Computed values

crystal  space group  case  observed  method  remark  result
Mg5CrNi2O8  P4/mmm  -  -  DFT (PBEsol)  -  bulk modulus 174 GPa
ordered GaTe0.5Se0.5  P63mc  -1.6% biaxial strain in the (0001) plane  GaTe0.5Se0.5 (alloy, monoclinic, C2/m): band gap = 1.8 eV (nanostructure, photoluminescence)  HSE06@PBE  -  computed band gap 1.30 eV
C9H6AuClN3PS3  P-1  -  volume = 14.03 Å³/atom (100 K, diffraction)  r²SCAN+D4  -  volume per atom 14.0 Å3/atom
TaMnPd2  I4/mmm  -  -  PET-OMat-S (machine-learned potential)  not the ground state  volume per atom 15.1 Å3/atom